SnSbBr [No. 156] was studied in r2SCAN+rVV10, where its volume per atom equals 37 Å^3/atom.
ZnTa₂O₆ [No. 136] was studied in r2SCAN, where its volume per atom equals 11 Å^3/atom. When ZnTa2O6 (Pbcn) is measured, the volume is 11.32 Å³/atom (diffraction).
Within r2SCAN, Li₆Cu₈Al₁₅ [No. 164] is found to have a photon-energy span of the hyperbolic band of 0.00 eV, a metric chroma (C*) of 4, a L* colour parameter of 84, a CIE a* of 0.00, a colour coordinate b* of -4 and a minimum principal-axis plasma energy ħω_p,min of 4.66 eV.
LiBO2 [Pnma] was studied in r2SCAN, where its ΔH_f equals -2.5 eV per atom. In the lab, LiBO2 (P21/c) shows a formation enthalpy of -1032.2 kJ/mol, or -2.6745 eV/atom (298.15 K).
Within r2SCAN, TiBeB [No. 194] (no spin) is found to have a volumetric mass density of 3.88 g/cc, a cohesive energy (E_coh) of 5.48 eV per atom and a N(E_F) of 0.454 per eV per atom.
I [I4/mmm] (no spin) was studied in r2SCAN+D4, where its volumetric mass density equals 5.38 g/cc and its N(E_F) equals 0.479 per eV per atom. Measurements on I (orthorhombic, Cmce) find a density of 4.94 g/cm³ (293 K).
Within r2SCAN+D4, NbCl₄ [No. 12] is found to have a volume per atom of 25 Å^3/atom. As measured, NbCl4 (C2/m) has a volume of 24.57 Å³/atom (diffraction).
Within HSE06, K2SrMgI4Br2 [Cmc21] is found to have a calculated band gap of 4.8 eV.
RbPt₂B [No. 123] was studied in PBEsol, where its ΔH_f equals -0.1 eV per atom.
KTl₃Ca₄F₁₂ [No. 6] was studied in r2SCAN, where its volume per atom equals 17 Å^3/atom.
PbLa₂S₄ [No. 122] was studied in HSE06, where its volume per atom equals 24 Å^3/atom.
Within HSE06, K₂ZnSnSe₄ [No. 82] is found to have a calculated smallest direct gap of 2.31 eV.
Within r2SCAN, LiSbS₂ [No. 13] is found to have a total magnetic moment per atom of 0.0 μB per atom.
Y2Ir3Al9 [Cmcm] was studied in r2SCAN, where its volumetric mass density equals 7.16 g/cc, its energy above the lowest-energy combination of other phases equals -143 meV per atom, its cohesive energy (E_coh) equals 5.37 eV per atom and its N(E_F) equals 0.32 per eV per atom.
LiRh₂P [No. 225] (temperature: 1600) was studied in PET-MAD, by classical dynamics at 300 K, where its linear CTE at 300 K (MD, universal potential) equals 16.5 ×10⁻⁶ K⁻¹.
Hg(SCN)₂ [No. 12] was studied in HSE06, where its calculated smallest direct gap equals 3.63 eV.